Task: estimate the PBEsol result for Sn2GeSTe2 in P3m1 (pressure: 2 GPa).
Answer: lowest optical phonon frequency at Γ (imaginary shown as negative) 52.09 1/cm

Q: What does PBEsol give for Cr2Ru5Ir in I4/mmm (remark: not the ground state; doubtful)?
A: The incompressibility is 332 GPa.

Q: What does WC give for AlN in Fm-3m (-1.2% biaxial strain in the (001) plane)?
A: The volume is 8.2 Å^3/atom.
In the lab, unstrained AlN (P63mc) shows a volume of 10.43 Å³/atom (diffraction).

Q: What does r2SCAN give for LaPtIrGe2 in I-4m2?
A: The heat of formation is -0.84 eV atom⁻¹.